DFT results

1. Be2(BO3)(OH) (Pbca): revPBE+D3 unit cell dimension a 4.451 angstrom, length of lattice vector b 9.715 angstrom, unit-cell parameter c 12.074 angstrom [lab value: a = 4.434, b = 9.754, c = 12.231 Å (diffraction, on the paper's own axes)]